Computed values

Compound  Space group  Case  Theory  Remark  Result  lab value
Rh2LiAs (110) surface  Fm-3m  8.3 Å film  r²SCAN+rVV10  -  density of states within about 0.2 eV of the Fermi level 0.516 states/eV per atom  -
TiTa  Pm-3m  -  DFT-PBE  -  density 10.83 g/cm³; mean distance to the nearest neighbour 2.835 Å; mean distance from Ta to its 8 nearest neighbours 2.835 Å; mean distance from Ti to its 8 nearest neighbours 2.835 Å  -
Cu3Au-type Pt3V  -  -  PET-OMat-S (machine-learned potential)  -  energy of formation -0.4 eV per atom  Pt3V (I4/mmm): formation enthalpy = -110 kJ/mol (direct synthesis calorimetry at 1473 K)
L10 NiCu  P4/mmm  -  RPBE  -  computed band gap 0.0 eV  -
CuP2  P21/c  neutral Cu interstitial, 24-atom cell, P-rich  PET-OMat-S+D3(BJ) (machine-learned potential)  -  defect formation energy 1.8 eV  -
ordered In0.5Ga0.5Se  P-3m1  isolated sheet, 1 layer  PBE+D3(BJ)  doubtful  electron affinity 4.2 eV  -
In2Cu3ScO6  C2/m  point defect N_O (site 1 of 2), 1 in 18  DFT-r2SCAN  -  net spin moment of the cell 1 μB; largest spin moment on one atom 0.193 μB  -
MgGeN2  P3m1  -  HSE06@PBE  -  computed band gap 1.5 eV  MgGeN2 (Pna21): band gap = 4.28 eV (film, optical transmittance)
rutile VO2 (100) surface  P4_2/mnm  11.3 Å film  vdW-DF2  -  work function 6.0 eV  VO2 (P21/c): work function = 4.81 eV
ordered In0.25Ga0.75Sb  Amm2  point defect Vac_Sb (q = 0) (next to 4 Ga), 32-atom cell, from the pure elements  DFT-PBE  -  defect formation energy 2.8 eV  -
PbGeSi4C4Sn2  Cm  -  DFT-PBE  doubtful: it includes the strain energy of another functional's geometry  energy of mixing from GeSi2C2Sn and PbSi2C2Sn in the Cm structure -0.183 meV/atom  -
WTe2  R3m  isolated sheet, 1 layer  DFT-PBE  -  computed smallest direct gap 1.012 eV  -
Ni2MoFe2  C2/m  -  DFT-PBE  -  mean distance from Fe to its 8 nearest neighbours 2.496 Å; mean distance from Mo to its 8 nearest neighbours 2.603 Å  -
TiBrCl  P4/nmm  (100) surface, 9.2 Å film  DFT-PBE  -  largest spin moment on one atom 1.470 μB  -
ordered Hf0.5Zr0.5O2 (100) surface  Pmmn  7.1 Å film  HSE06@PBE  -  computed smallest direct gap 5.466 eV  -
InGaBP3  P3m1  (11-20) surface, 3.7 Å film  PW91  -  ionization potential 5.4 eV  -